Computed values

Calculations on hexagonal tin niobium selenide SnNbSe2 in No. 187 with r2SCAN+rVV10 yield a V/N of 22 Å3/atom.

With HSE06 hybrid DFT, we obtain for Pb2InNbO6 in Amm2 a V/N of 15 Å3/atom.

Calculations on Ca2N in P-3m1 with r2SCAN+rVV10 yield a V/N of 24 Å3/atom. In experiments on Ca2N (R-3m), the volume is 24.02 Å³/atom (298 K, diffraction).

Calculations on ScO(OH) in P63mc with r2SCAN+rVV10 yield a V/N of 10 Å3/atom.

With r2SCAN meta-GGA, we obtain for hexagonal Hf-Zr-Ru-In compound Hf3Zr3RuIn2 in No. 189 a V/N of 22 Å3/atom.

Calculations on cubic palladium beryllium silicide PdBeSi in No. 216 with DFT (PBEsol) yield a V/N of 14 Å3/atom.

With DFT (PBEsol), we obtain for hexagonal Pd-Pt-Cu compound PdPtCu2 in No. 187 a V/N of 13 Å3/atom.

Calculations on orthorhombic Ti-Mn-Be compound Ti2MnBe2 in No. 43 with r2SCAN meta-GGA yield a V/N of 13 Å3/atom.

Calculations on Li2RhF in R-3m with r2SCAN meta-GGA yield a V/N of 11 Å3/atom.

Calculations on rhombohedral zirconium diiodide in No. 160 with vdW-DF3-opt2 yield a V/N of 30 Å3/atom. Experiment gives ZrI2 (P21/m) a volume of 31.61 Å³/atom (diffraction).

With r2SCAN+rVV10, we obtain for monoclinic thorium dicarbide in No. 5 a V/N of 15 Å3/atom. When ThC2 (C2/c) is measured, the volume is 14.69 Å³/atom (diffraction).

Calculations on NaCl-type PaAs with r2SCAN meta-GGA yield a V/N of 24 Å3/atom.